First-principles data

Within DFT (PBEsol), sodium indate (R-3m, No. 166) is found to have a bulk elastic modulus of 99 GPa.
NiSnF₆ (R-3, No. 148) (under an applied pressure of 2.5 GPa) was studied in HSE06 hybrid DFT, where its largest local magnetic moment (spin contribution) equals 1.811 Bohr magnetons.
Be₅Co (F-43m, No. 216) was studied in MACE-MPA-0 (machine-learned potential), where its atomic volume equals 8.1 A^3/atom.
Within PET-OMat-S (machine-learned potential), NaAcSeTe (R3m) is found to have a bulk elastic modulus of 26 GPa.
Within DFT (PBEsol), Sc2AgGa3 (P3m1) is found to have an elastic constant C33 of 132.5 GPa, an elastic constant C44 of 66.54 GPa, a Poisson's ratio (Hill) of 0.246, a longitudinal wave velocity of the polycrystalline aggregate of 5.114 km s⁻¹, a shear sound speed (polycrystalline) of 2.967 km s⁻¹ and a Debye temperature derived from elastic moduli of 374.9 K.
Within HSE06 hybrid DFT, ordered Sn₀.₂₅Ge₀.₇₅ (Pmn2₁, No. 31) is found to have an atomic volume of 25.8 A^3/atom.
Within DFT (PBEsol), LuFCl₂ (C2/c, No. 15) (under an applied pressure of 8 GPa) is found to have a static dielectric constant ε0 of 9.4.
Within HSE06+D3(BJ), In2Ga2S3Te (Cm) is found to have an atomic volume of 24.9 A^3/atom.
Within HSE06 hybrid DFT, Fe3Al (Fm-3m) (+1% biaxial strain in the (001) plane) is found to have a theoretical band gap Eg of 0.00 eV. When unstrained Fe3Al (Fm-3m) is measured, the band gap is 0 eV (metallic, no gap).
SnPtS₂Te₂ (P3m1, No. 156) (+1% (0001) biaxial strain) was studied in r2SCAN+D3(BJ), where its a-axis length equals 3.873 Å, its c-axis length equals 11.70 Å, its mass density equals 6.915 g/cc, its mean nearest-neighbor separation equals 2.650 Å, its d_min(Te–first shell) equals 2.662 Å and its distance from tellurium to the furthest atom in its first coordination sphere equals 2.669 Å.
InAl2Se3 (C2/m) was studied in HSE06+D3(BJ), where its theoretical band gap Eg equals 2.02 eV.
Within MACE-MPA-0 (machine-learned potential), ZrIr2As2 (I4/mmm) (remark: doubtful: it relaxed to a cell whose proportions differ from the given one's by over 8%) is found to have an elastic constant C11 of 161.6 GPa, an elastic constant C12 of 134.7 GPa, an elastic constant C13 of 153.7 GPa, an elastic constant C33 of 287.3 GPa and an elastic constant C44 of -62.48 GPa.
Within r2SCAN meta-GGA, Ti₂RuNiAl₂ (P-6m2, No. 187) is found to have a ρλ product along [001] of 10.19 10⁻¹⁶ Ω m².
TiCu3 (Pmmn) was studied in DFT (PBEsol), where its minimum optical phonon frequency ω_min at the Γ point (imaginary modes negative) equals 117.7 cm^-1.
Cu₂HgSiSSe₃ (Cm, No. 8) was studied in HSE06 hybrid DFT, where its average electron effective mass equals 0.14 m0.
ordered Ga₀.₇₅Al₀.₂₅P₀.₂₅Sb₀.₇₅ (Amm2, No. 38) was studied in DFT (PBEsol) (remark: without LO-TO splitting), where its highest phonon wavenumber at q = 0 (without LO–TO splitting) equals 347 cm^-1.
Ba2AuO2F (R-3m) was studied in HSE06 hybrid DFT (remark: without LO-TO splitting), where its highest phonon wavenumber at q = 0 (without LO–TO splitting) equals 595 cm^-1.
BiSbV₂O₈ (P2, No. 3) was studied in PBEsol+U, where its atomic volume equals 15.5 A^3/atom.
LiTiRhPb (F-43m, No. 216) (under an applied pressure of 2.5 GPa) was studied in DD-r2SCANH, where its theoretical direct band gap equals 1.797 eV.
Within DFT (PBEsol), CsPbInCl₆ (P312, No. 149) (uniaxial strain ∥ [11-20]: -2.4%, transverse dimensions constant) (remark: without LO-TO splitting) is found to have a highest phonon wavenumber at q = 0 (without LO–TO splitting) of 259 cm^-1.
Ba2ScSbO6 (Fm-3m) (+2.25% biaxial strain in the (001) plane, other dimensions held) was studied in r2SCANh+SOC, where its theoretical band gap Eg equals 4.68 eV. In experiments on unstrained Ba2ScSbO6 (Fm-3m), the band gap is 4.2 eV (powder, diffuse reflectance).
cesium graphite (P6/mmm, No. 191) was studied in r2SCAN+rVV10, where its DOS within ~0.2 eV of EF equals 0.206 states/eV per atom.
ordered Cd₀.₅Mg₀.₂₅Zn₀.₂₅S₀.₅Se₀.₅ (Pm, No. 6) was studied in r2SCAN+D3(BJ), where its average electron effective mass equals 0.17 m0.
Within SevenNet-l3i5 (machine-learned potential), NiAl (P213) (remark: without LO-TO splitting) is found to have a highest phonon wavenumber at q = 0 (without LO–TO splitting) of 376 cm^-1.